At the GGA-PBEsol level, MnNbP₂ (P3̄m1) shows a volume of 14 Å³/atom.
At the GGA-PBEsol level, HfVO₄ (P4/mmm) shows a volume of 10 Å³/atom.
According to GGA-PBEsol, LiO (P6̄2m) has a volume of 8 Å³/atom. When LiO (P63/mmc) is measured, the volume is 8.47 Å³/atom (diffraction).
At the GGA-PBE level, La3TaO7 (Cmmm) (+0.5% biaxial strain in the (001) plane) (remark: doubtful) shows a me* of 0.87 m₀.
At the MACE-MPA-0 (machine-learned potential) level, ordered Ba₀.₅Sr₀.₅ZrO₃ (Pmm2) shows a frequency of the lowest Γ-point optical mode (negative values denote imaginary frequencies) of 54.75 cm-1.
According to PBE+D3(BJ), ordered SnW₀.₅Mo₀.₅S₄ (Pmm2) (uniaxially strained by +1.5% along [100]) has a volume of 20 Å³/atom.
According to r2SCAN meta-GGA, CoAs₆Te₂ (P6̄2m) has a frequency of the lowest Γ-point optical mode (negative values denote imaginary frequencies) of -110.0 cm-1.
At the PET-MAD-S 1.6 (machine-learned potential) level, InY₃Al₂N₆ (Cm) shows an enthalpy of formation of -1.3 eV per atom.
At the MACE-MPA-0 (machine-learned potential) level, HfWCSi (R3m) shows an enthalpy of formation of -0.4 eV per atom.
At the GGA-PBEsol level, AgAlGe2O6 (R-3) shows a volume of 12 Å³/atom.
At the GGA-PBEsol level, Li₂Mn₂CoO₈ (C2/m) ((001) plane strained biaxially by +1%) (remark: doubtful) shows an a-axis lattice constant of 9.745 Å, a lattice constant b of 5.652 Å, a c lattice constant of 5.867 Å, a theoretical density of 3.928 g/cc, an average nearest-neighbour interatomic distance of 1.857 Å and a shortest center-to-vertex distance in the O coordination polyhedron of 1.825 Å.
According to GGA-PBEsol, WP (P6̄m2) has an elastic stiffness coefficient c13 of 183.2 GPa, an elastic stiffness coefficient c33 of 551.9 GPa, an elastic stiffness coefficient c44 of 184.3 GPa, a Poisson's ratio (Voigt–Reuss–Hill average) of 0.257, a speed of sound (longitudinal, polycrystalline) of 6.075 km s⁻¹ and a vt (polycrystal) of 3.477 km s⁻¹.
According to GGA-PBE, CoPdGeSi (P2₁) has a DOS within ~0.2 eV of EF of 0.430 states/eV per atom.
At the GGA-PBE level, Zr2NiP (P21/m) shows a volume of 17 Å³/atom.
At the PET-MAD-S 1.6 (machine-learned potential) level, PdAu (R3̄m) ((101̄0) plane strained biaxially by +0.75%) shows a volume of 16 Å³/atom.
According to GGA-PBEsol, Ga2AlN3 (P3m1) has a calculated energy band gap of 2.3 eV. In the lab, Ga2AlN3 (alloy, P63mc) shows a band gap of 4.09 eV (film, photoluminescence peak).
According to DFT-LDA, IrAg (R-3m) has an enthalpy of formation of 0.4 eV per atom.
At the GGA-PBE level, CoNiGeSi (Pm) (under biaxial strain of +2% in the (001) plane, other dimensions fixed) shows a DOS within ~0.4 eV of EF of 0.469 states/eV per atom, an E_strain of 11.69 meV atom⁻¹ and an average of the two in-plane principal stresses (tension taken as positive) of 6.804 GPa.
According to GGA-PBE, MoSiC2 (R3m) has a volume of 12 Å³/atom.
According to GGA-PBE, K₂MgHfO₄ (C2/m) (+2% axial strain along [001] at fixed cross-section) has a calculated energy band gap of 3.8 eV.
At the GGA-PBE level, LuPdGa₂ (Cmmm) shows a calculated energy band gap of 0.0 eV.
At the PBE+D3(BJ) level, Sb₂Se₂Te (R3m) ((0001) plane strained biaxially by -2%) shows an E_strain of 6.247 meV atom⁻¹ and an average of the two in-plane principal stresses (tension taken as positive) of -1.818 GPa.
According to PET-OMat-S (machine-learned potential), ZrSiO4 (F-43m) has a modulus of rigidity (Hill average) of 20.11 GPa, a Young's modulus (Voigt–Reuss–Hill average) of 56.65 GPa, an elastic stiffness coefficient c11 of 120.8 GPa, an elastic stiffness coefficient c12 of 94.29 GPa and an elastic stiffness coefficient c44 of 26.61 GPa. In the lab, ZrSiO4 (phase not stated) shows a shear modulus of 109 GPa (isotropic average). In the lab, ZrSiO4 (zircon, I41/amd) shows a Young's modulus of 195 GPa (298 K).
According to optB88-vdW, PbHgSe2 (P-6m2) has a volume of 35 Å³/atom.